According to DFT-PBE, PtFeNi2 in R3m, No. 160 has a mass density of 12.09 g/cm3, an avg. NN distance rNN of 2.533 Å, a unit-cell parameter a of 2.640 Å, a lattice parameter c of 25.14 Å and an average nearest-neighbor distance at the 12-coordinate Fe site of 2.615 Å.
At the DFT-PBEsol level, a two-dimensional (2D) nanosheet of SrBi2Te4 shows an E_vac − E_CBM of 4.45 eV.
At the PBEsol+U level, MgNiTi2O6 in R3, No. 146 shows an electron band mass of 2.39 m_0.
According to DFT-r2SCAN, W3Mo5N8 in P-3m1, No. 164 (pressure: 12 GPa) has an average volume per atom of 9.8 Å³ per atom.
According to DFT-PBEsol, RhCuAl4 in I422, No. 97 (uniaxial strain ε = +2% along [001]) has an average volume per atom of 15.1 Å³ per atom.
According to rev-vdW-DF2, GeSi5C5Sn in P3m1 (-2.4% biaxial strain in the (0001) plane) has an average volume per atom of 12.4 Å³ per atom.
According to PET-MAD-S 1.6 (machine-learned potential), ScLuAl2O6 in P21/c, No. 14 has an average volume per atom of 11.0 Å³ per atom.
According to DFT (LDA), InGa5P6 in Cm, No. 8 (remark: doubtful: it includes the strain energy of another functional's geometry) has an E_form of -0.33 eV/atom.
At the DFT-r2SCAN level, InAlGa2N3P in Pm, No. 6 shows a shortest In nearest-neighbour distance of 2.121 Å and a d_max from In to its first coordination shell of 2.397 Å.
At the DFT-PBEsol level, CsCdClI2 in Pmmm, No. 47 shows a calculated E_gap of 1.58 eV.
According to MACE-MPA-0 (machine-learned potential), cubic perovskite PbTiO3 (relaxed from Pm-3m) has a Voigt–Reuss–Hill shear modulus of 89.15 GPa, a VRH-averaged elastic modulus E of 228.8 GPa, a νH of 0.283, a polycrystalline longitudinal sound velocity of 6.067 km s⁻¹, a polycrystalline transverse sound velocity of 3.335 km s⁻¹ and a θD^el of 476.2 K. In experiments on PbTiO3 (P4mm), the Young's modulus is 81 GPa (298 K). In experiments on PbTiO3 (phase not stated), the Poisson's ratio is 0.2 (approximate, ceramic with PbTiO3 main phase). In experiments on PbTiO3 (P4mm), the Debye temperature is 337 K (polycrystal, calorimetric, specific heat).
According to SCC-DFTB (tight binding), hexagonal diamond Si in P63/mmc, No. 194 (uniaxial strain ε = -0.5% along [1-100]) has an average volume per atom of 20.3 Å³ per atom. Experimentally, unstrained Si (Fd-3m) has a volume of 20.02 Å³/atom (298 K, diffraction).